Q: What does r2SCAN meta-GGA give for cubic LiCaCoH$_{6}$ in F$\bar{4}$3m ((110) biaxial strain, ε = -1%)?
A: The cell volume per atom is 8.4 Å³ per atom.

Task: estimate the DSH result for orthorhombic HfPb$_{2}$GeO$_{8}$ in Cmm2.
Answer: calculated minimum direct band gap 2.581 eV

Q: What does DFT-LDA give for trigonal CdZn$_{3}$S$_{3}$Te in P3m1 (remark: doubtful: it includes the strain energy of another functional's geometry)?
A: The formation energy is -0.65 eV per atom.

Task: estimate the MACE-MPA-0+D3(BJ) (machine-learned potential) result for Sc2OS2 in Cmc21.
Answer: formation energy -2.57 eV per atom

Q: What does r2SCAN meta-GGA give for L21 Co$_{2}$FeSn?
A: The density of states within about 0.2 eV of the Fermi energy is 0.145 states/eV per atom, the spin polarization near the Fermi level is 97.77 % and the maximum local spin moment is 3.206 Bohr magnetons.

Task: estimate the r2SCAN meta-GGA result for monoclinic Ni$_{4}$LiSb in C2/m.
Answer: formation energy -0.10 eV per atom

Task: estimate the EAM (force field) result for orthorhombic MoNi in Pmma (keeping the MoPt lattice) (remark: without LO-TO splitting).
Answer: highest Γ-point phonon frequency 159 cm-1

Task: estimate the HSE06 hybrid DFT result for lautite (CuAsS) in Pnma.
Answer: formation energy -0.27 eV per atom
Measurements on CuAsS (Pnma) find a formation enthalpy of -64.3 kJ/mol, or -0.222 eV per atom (at 298 K, by electromotive force measurements).

Task: estimate the rVV10 result for rhombohedral WTe$_{2}$ (tungsten ditelluride) in R3m.
Answer: cell volume per atom 26.8 Å³ per atom

Q: What does PET-MAD-S 1.6 (machine-learned potential) give for hexagonal PdSn in P6$_{3}$/mmc?
A: The lowest q = 0 optical phonon frequency ν$_{opt}$ (minus sign if imaginary) is 107.0 cm-1.

Task: estimate the GGA-PBEsol result for antifluorite potassium telluride (+1.5% uniaxial deformation along [001]) (remark: without LO-TO splitting).
Answer: highest Γ-point phonon frequency 111 cm-1

Q: What does BEEF-vdW give for Hf4SiC2S in P-6m2?
A: The formation energy is -1.07 eV per atom.